compound; space group; case; theory; computed band gap [eV]; observed
Cs₃ZnICl₄; I4/mcm, No. 140; -; HSE06; 5.04; -
Tl₃GaTe₄; I4̄2m, No. 121; -; HSE06; 0.33; -
ZrMoNi₂Ga₂; P6̄2m, No. 189; -; PBE; 0.00; -
BaCa₂P₂; I4/mmm, No. 139; -; HSE06; 1.11; -
AgP3H6; I212121; start: HSE06; GW (G0W0 from HSE06); 3.67; -
Ba2PtTiO5; Pmm2; -; HSE06; 1.60; -
IrF₅; Cmcm, No. 63; -; PBE; 0.14; -
TlMo₃Se₃; P6₃/m, No. 176; -; HSE06; 0.00; band gap 0 eV (Fe3Te3Tl type, a metal, no gap)
NO3Br; Cmc21; -; HSE06; 3.67; -
perovskite KNiF3; Pm-3m; -; PBE0; 7.00; band gap 6.2 eV (cubic perovskite, approximate value)
BaZnOS; Cmcm; -; DD-RSH-CAM with spin-orbit coupling; 4.17; band gap 3.9 eV (powder, diffuse reflectance)
Cs₂KAg₃P₂; R3̄m, No. 166; -; HSE06; 2.07; -
KPbF₃; Cmc2₁, No. 36; -; PBE0; 5.55; -
Mg4SiTe6; Cc; -; r2SCANh; 1.59; -
La₃Ir₂PtZn₃; P6̄2m, No. 189; -; r2SCAN; 0.00; -
Si₇C₄N₄; P3m1, No. 156; -; r2SCAN; 3.80; -
Cd2MnUO6; C2/c; -; PBE+U; 1.45; -
Li₅Fe₃F₁₂; P1, No. 1; -; r2SCAN+U; 1.13; -
FeCrS₃; C2/m, No. 12; -; r2SCAN; 0.79; -
Cs4BiSbCl12; P4/mmm; -; HSE06; 1.18; -
cuprite Cu₂O; -; -; DD-r2SCANH with spin-orbit coupling; 1.73; band gap 2.17 eV (cubic cuprite, 4 K, optical spectroscopy)
LiCaSb; Pnma, No. 62; -; HSE06; 1.23; -
orthorhombic CsPbBr3; Pnma; -; HSE06; 2.65; -
AuTeCl₇; P1̄, No. 2; -; r2SCAN+D4; 1.81; -